{"formula": "YSbO4", "sg": "I4_1/a, #88", "xc": "HSE", "mass density [g cm⁻³]": 6.075, "average nearest-neighbour interatomic distance [angstrom]": 1.960, "lattice parameter a [angstrom]": 5.202, "c [angstrom]": 11.10, "mean distance d_avg of the 8 nearest atoms from the Y site [angstrom]": 2.359}
{"formula": "V4InZnC2", "sg": "P-6m2, #187", "xc": "r²SCAN", "mass density [g cm⁻³]": 6.760, "average nearest-neighbour interatomic distance [angstrom]": 2.213, "lattice parameter a [angstrom]": 2.956, "c [angstrom]": 13.24, "mean distance d_avg of the 12 nearest atoms from the Zn site [angstrom]": 2.845}
{"formula": "CdSn3O4", "sg": "Pmm2, #25", "xc": "optB88-vdW", "calculated band gap [eV]": 0.0}
{"formula": "YInCO", "sg": "R-3m, #166", "xc": "HSE", "calculated band gap [eV]": 1.3}
{"formula": "InAlGa2O6", "sg": "Cm, #8", "xc": "HSE", "remark": "without LO-TO splitting", "highest optical phonon frequency at Γ [cm-1]": 760}
{"formula": "Bi2O2S", "sg": "Pnnm, #58", "case": "at 4 GPa", "xc": "GGA-PBEsol", "remark": "doubtful", "relative permittivity ε_r (electronic contribution, averaged over directions)": 11.30, "static refractive index n(0) averaged over directions": 3.362}
{"formula": "CuGaCl4", "sg": "I-4, #82", "xc": "r²SCAN", "remark": "doubtful: it relaxed to a cell whose proportions differ from the given one's by over 8%", "calculated band gap [eV]": 2.4}
{"formula": "Ba3SrNb2O9", "sg": "P-3m1, #164", "xc": "AM05", "calculated band gap [eV]": 3.0}
{"formula": "Mg3Ti3In2", "sg": "Amm2, #38", "xc": "PET-OMat-S (machine-learned potential)", "bulk modulus B_0 [GPa]": 62}
{"formula": "W2Mo2SiGe7", "sg": "I4mm, #107", "xc": "HSE", "atomic volume [Å^3/atom]": 15}
{"formula": "CGe7", "sg": "P3m1, #156", "xc": "HSE", "average DOS within approximately ±0.2 eV of the Fermi level [states/eV per atom]": 0.059}
{"formula": "WNi3In2", "sg": "P4/mmm, #123", "xc": "SCAN+rVV10", "atomic volume [Å^3/atom]": 14}
{"formula": "BiNbO4", "sg": "Cmc2_1, #36", "case": "+2.25% uniaxial strain along [010]", "xc": "GGA-PBEsol", "remark": "without LO-TO splitting", "highest optical phonon frequency at Γ [cm-1]": 864, "measured": "unstrained BiNbO4 (Pnna): highest zone-centre phonon = 894 cm⁻¹ (powder, Raman scattering at room temperature)"}
{"formula": "NaRbBi2Te4", "sg": "C2, #5", "xc": "r²SCAN", "electron effective mass m* [mₑ]": 0.40}
{"formula": "ZnMoN2", "sg": "P6_3mc, #186", "case": "+1% biaxial strain in the (10-10) plane", "xc": "GGA-PBEsol", "average DOS within approximately ±0.2 eV of the Fermi level [states/eV per atom]": 0.042, "elastic strain energy [meV per atom]": 3.744, "average in-plane normal stress (+ tensile, − compressive) [GPa]": 5.649}
{"formula": "Cs3BS2O", "sg": "Pm, #6", "xc": "r²SCAN", "formation energy per atom [eV atom⁻¹]": -1.5}
{"formula": "WMn2Pt", "sg": "P4/mmm, #123", "case": "+0.8% uniaxial strain along [110]", "xc": "WC", "average DOS within approximately ±0.2 eV of the Fermi level [states/eV per atom]": 0.798, "average electron speed at the Fermi level [10⁵ m/s]": 3.738, "spin polarisation near the Fermi level [%]": -37.28, "largest local magnetic moment (spin contribution) [μ_B]": 1.281}
{"formula": "SnGeBi2Te5", "sg": "R3m", "xc": "DFT-LDA", "remark": "without LO-TO splitting", "highest optical phonon frequency at Γ [cm-1]": 175}
{"formula": "CsScS2", "sg": "P63/mmc", "case": "-4.5% uniaxial strain along [1-100], other dimensions held", "xc": "HSE", "calculated direct band gap [eV]": 3.365, "elastic strain energy [meV per atom]": 15.60, "uniaxial stress σ (positive in tension) [GPa]": -4.435}
{"formula": "HfPt", "sg": "P4/nmm", "xc": "HISS", "calculated band gap [eV]": 0.0}
{"formula": "Al2TeSe4", "sg": "I4/m", "xc": "DD-r²SCANH", "calculated band gap [eV]": 2.3}
{"formula": "NdPt2", "sg": "Fd-3m, #227", "xc": "GGA-PBEsol", "formation energy per atom [eV atom⁻¹]": -1.0, "measured": "formation enthalpy = -293.8 kJ/mol (powder, direct synthesis calorimetry)"}
{"formula": "Ti2LiSb3", "sg": "P-4m2, #115", "case": "on the lattice of Ti2ZnSb3", "xc": "LAK", "average DOS within approximately ±0.2 eV of the Fermi level [states/eV per atom]": 0.620}
{"formula": "LiSc2TaO6", "sg": "R3, #146", "xc": "WC", "Debye characteristic temperature from elastic data [K]": 503.1}